Computed values

- Mg3ZnV2O8 (space group R-3m), +2.4% [0001] uniaxial strain: PBEsol+U calculated E_g 0.00 eV
- Hf2TeOH2Br2 (space group Pm): GW (G0W0 from r2SCAN) calculated E_g 2.40 eV
- Ag2Ir5 (space group I4/mmm), in the unit cell of Ag2Cu5: DFT-HSE06 calculated E_g 0.00 eV
- β-tellurium dioxide (space group Pbca), at p = 8 GPa: HSE06+D3 calculated E_g 3.26 eV; vs measured: TeO2 (Pbca) at ambient pressure: optical gap 3.7 eV (optical absorption)
- Mg3RuPd2InPb2 (space group Amm2), in the unit cell of Mg3RuPd2InGe2: BEEF-vdW calculated E_g 0.00 eV
- FeCo2Sn (space group P4/mmm), biaxially strained by -1.6% in the (001) plane: optPBE-vdW calculated E_g 0.00 eV
- CoPtIr2Ge2Si6 (space group Pm), -3% biaxial strain in the (001) plane, other dimensions held: DFT-HSE06 calculated E_g 0.00 eV
- rhombohedral bismuth selenide (space group R-3m): revM11 calculated E_g 5.37 eV; vs measured: band gap 0.3 eV (rhombohedral, single crystal)